Computed values

Compound & Symmetry & System & Theory & Remark & Result & expt. \\
\hline
triclinic Ag$_2$AsO$_6$V & P-1, no. 2 & point defect Cd$_{Ag}$ (3-fold site), 1 of 8 replaced & hybrid DFT (HSE06) & - & calculated largest E$_g$ near the Fermi energy 1.206 eV; calculated HOMO-LUMO gap 0.925 eV; total spin moment per cell 1 μB; maximum atom-resolved spin moment 0.717 μB & - \\
monoclinic BaSe$_2$Te & C2/c, no. 15 & - & HISS & - & calculated largest E$_g$ near the Fermi energy 1.242 eV; calculated HOMO-LUMO gap 1.242 eV & - \\
cubic gadolinium zirconate & Fd-3m, no. 227 & point defect P$_{O}$ (next to 4 Gd), 1 of 28 replaced & hybrid DFT (HSE06) & - & calculated largest E$_g$ near the Fermi energy 2.227 eV; calculated HOMO-LUMO gap 1.735 eV; total spin moment per cell 57 μB; maximum atom-resolved spin moment 6.932 μB & - \\
tetragonal Cu$_2$MnSe$_4$Si & I-42m, no. 121 & point defect Sb$_{Si}$, 1 of 4 replaced & hybrid DFT (HSE06) & doubtful: the moment doesn't fit the electron count, so bands are partly filled on this k-mesh & calculated largest E$_g$ near the Fermi energy 0.473 eV; calculated HOMO-LUMO gap 0.000 eV; total spin moment per cell 19.5 μB; maximum atom-resolved spin moment 4.474 μB & - \\
monoclinic sulfur(VI) oxide & P2$_1$/c, no. 14 & point defect Sn$_{S}$, 1 of 8 replaced & HSE06+D3(BJ) & doubtful & calculated largest E$_g$ near the Fermi energy 3.356 eV & - \\
triclinic In$_2$S$_2$Se$_2$Zn & P1, no. 1 & point defect Cd$_{Zn}$, 1 of 5 replaced & M06 & - & calculated largest E$_g$ near the Fermi energy 2.629 eV; calculated HOMO-LUMO gap 2.629 eV & - \\
monoclinic barium calcium tin selenide Ba$_2$CaSnSe$_4$ & P2/m, no. 10 & point defect Bi$_{Se}$ (next to 3 Ba, 1 Ca and 2 Sn), 1 of 16 replaced & hybrid DFT (HSE06) & - & calculated largest E$_g$ near the Fermi energy 1.363 eV; calculated HOMO-LUMO gap 0.372 eV; total spin moment per cell 1 μB; maximum atom-resolved spin moment 0.246 μB & - \\
monoclinic Pb$_7$S$_2$Se$_5$ & C2/m, no. 12 & - & hybrid DFT (HSE06) & - & calculated largest E$_g$ near the Fermi energy 0.779 eV; calculated HOMO-LUMO gap 0.779 eV & - \\
monoclinic AlAsIn$_5$P$_5$ & Cm, no. 8 & - & hybrid DFT (HSE06) & - & calculated largest E$_g$ near the Fermi energy 1.504 eV; calculated HOMO-LUMO gap 1.504 eV & - \\
trigonal barium strontium niobium oxide Ba$_3$SrNb$_2$O$_9$ & P-3m1, no. 164 & - & r²SCAN+D3(BJ)-ATM & - & calculated largest E$_g$ near the Fermi energy 3.465 eV; calculated HOMO-LUMO gap 3.465 eV & - \\
tetragonal cesium cadmium hydride Cs$_3$CdH$_5$ & I4/mcm, no. 140 & - & MN12-SX & - & calculated largest E$_g$ near the Fermi energy 2.954 eV; calculated HOMO-LUMO gap 2.954 eV & - \\
In3GaP4 & I212121 & neutral P-on-In antisite (site 2 of 3), 32-atom cell & mTASK & - & calculated largest E$_g$ near the Fermi energy 0.801 eV; calculated HOMO-LUMO gap 0.000 eV & In0.75Ga0.25P (P63mc): band gap = 1.6 eV (nanostructure, 10 K, photoluminescence assigned to band-to-band emission) \\